Computed values

MACE-MPA-0 (machine-learned potential) run on NiSbO4 [I41md] (remark: without LO-TO splitting) finished: highest optical phonon frequency at Γ = 732 cm-1
hybrid DFT (HSE06) run on YRuZn4 [F-43m] (remark: without LO-TO splitting) finished: highest optical phonon frequency at Γ = 301 cm-1
DFT (PBEsol) run on rhombohedral W2Co3Cu [R-3m, no. 166] (remark: without LO-TO splitting) finished: highest optical phonon frequency at Γ = 432 cm-1
SevenNet-l3i5 (machine-learned potential) run on Co5PdNi2 [R3m] (remark: without LO-TO splitting) finished: highest optical phonon frequency at Γ = 332 cm-1
DFT (PBEsol) run on monoclinic Sc6SiTe4S [C2/m, no. 12] (remark: without LO-TO splitting) finished: highest optical phonon frequency at Γ = 387 cm-1
PET-MAD-S 1.6 (machine-learned potential) run on orthorhombic Sn5S3Se2 [Immm, no. 71] (remark: without LO-TO splitting) finished: highest optical phonon frequency at Γ = 192 cm-1
SevenNet-0 (machine-learned potential) run on tetragonal V4Mo3Mn [P4/mmm, no. 123] (remark: without LO-TO splitting) finished: highest optical phonon frequency at Γ = 239 cm-1
SevenNet-0+D3(BJ) (machine-learned potential) run on tetragonal Ba5Bi2OS [P4/mmm, no. 123] (remark: without LO-TO splitting) finished: highest optical phonon frequency at Γ = 262 cm-1
PET-OMat-S (machine-learned potential) run on rhombohedral SrCa6 [R-3, no. 148] (remark: without LO-TO splitting) finished: highest optical phonon frequency at Γ = 139 cm-1
PET-OMat-S (machine-learned potential) run on trigonal SnZn2SeTe2 [P3m1, no. 156] (remark: without LO-TO splitting) finished: highest optical phonon frequency at Γ = 191 cm-1
Stillinger-Weber (force field) run on trigonal HgZn2S2Se [P3m1, no. 156] (remark: without LO-TO splitting) finished: highest optical phonon frequency at Γ = 452 cm-1
PET-OMat-S (machine-learned potential) run on triclinic Ga2In2Te5Se [P1, no. 1] (remark: without LO-TO splitting) finished: highest optical phonon frequency at Γ = 212 cm-1
MACE-MPA-0+D3(BJ) (machine-learned potential) run on monoclinic Mo3SSe5 [Cm, no. 8] (remark: without LO-TO splitting) finished: highest optical phonon frequency at Γ = 393 cm-1
PET-MAD-S 1.6 (machine-learned potential) run on monoclinic Y4AsSb2Se [P2/m, no. 10] (remark: without LO-TO splitting) finished: highest optical phonon frequency at Γ = 178 cm-1
PET-OMat-S (machine-learned potential) run on Co5Al4Ge [P4/mmm] (remark: without LO-TO splitting) finished: highest optical phonon frequency at Γ = 386 cm-1
MACE-MPA-0 (machine-learned potential) run on tetragonal CaMnRhP2 [I-4m2, no. 119] (remark: without LO-TO splitting) finished: highest optical phonon frequency at Γ = 321 cm-1
MACE-MPA-0 (machine-learned potential) run on tetragonal Ni9SbSn2 [P4/mmm, no. 123] (remark: without LO-TO splitting) finished: highest optical phonon frequency at Γ = 238 cm-1
DFT (PBEsol) run on tetragonal Cd3BN3 [P4/mmm, no. 123] (remark: without LO-TO splitting) finished: highest optical phonon frequency at Γ = 1667 cm-1
DFT (PBEsol) run on KAuCdSe2 [P2/c] (remark: without LO-TO splitting) finished: highest optical phonon frequency at Γ = 242 cm-1
DFT (PBEsol) run on tetragonal La2Rh4CoBi3 [P-4m2, no. 115] (remark: without LO-TO splitting) finished: highest optical phonon frequency at Γ = 226 cm-1
rVV10 run on tetragonal CBrN [P4/nmm, no. 129], at 0.5 GPa (remark: without LO-TO splitting) finished: highest optical phonon frequency at Γ = 2190 cm-1; vs lab value: CBrN (Pmmn) at ambient pressure: highest zone-centre phonon 2190 cm⁻¹ (polycrystal, 78 K, Raman)
DFT (PBEsol) run on monoclinic BeSnPAs [Cc, no. 9] (remark: without LO-TO splitting) finished: highest optical phonon frequency at Γ = 584 cm-1
MACE-MPA-0+D3(BJ) (machine-learned potential) run on orthorhombic YGaS3 [Pnma, no. 62] (remark: without LO-TO splitting) finished: highest optical phonon frequency at Γ = 327 cm-1
PET-OMat-S (machine-learned potential) run on orthorhombic Sc2Ir2Al [Immm, no. 71] (remark: without LO-TO splitting) finished: highest optical phonon frequency at Γ = 383 cm-1
PET-OMat-S (machine-learned potential) run on trigonal Fe2S3 [P-31c, no. 163] (remark: without LO-TO splitting) finished: highest optical phonon frequency at Γ = 357 cm-1
hybrid DFT (HSE06) run on tetragonal La2MnCo3P4 [P-4m2, no. 115] (remark: without LO-TO splitting) finished: highest optical phonon frequency at Γ = 388 cm-1
hybrid DFT (HSE06) run on tetragonal Rh2ZnAuBi8 [I4/mmm, no. 139] (remark: without LO-TO splitting) finished: highest optical phonon frequency at Γ = 129 cm-1
EAM (force field) run on hexagonal Ti3Co2Cu3 [P-62m, no. 189] (remark: without LO-TO splitting) finished: highest optical phonon frequency at Γ = 322 cm-1
PET-OMat-S (machine-learned potential) run on V5Ga4 [I4/mmm] (remark: without LO-TO splitting) finished: highest optical phonon frequency at Γ = 311 cm-1
EAM (force field) run on tetragonal Ti5Ni4Pt [P4/mmm, no. 123] (remark: doubtful: it relaxed to a cell whose proportions differ from the given one's by over 8%; without LO-TO splitting) finished: highest optical phonon frequency at Γ = 268 cm-1
PET-MAD-S 1.6 (machine-learned potential) run on tetragonal AuGaTe2 [I-42d, no. 122] (remark: without LO-TO splitting) finished: highest optical phonon frequency at Γ = 197 cm-1
MACE-MPA-0 (machine-learned potential) run on tetragonal WPt7 [I4/mmm, no. 139] (remark: without LO-TO splitting) finished: highest optical phonon frequency at Γ = 171 cm-1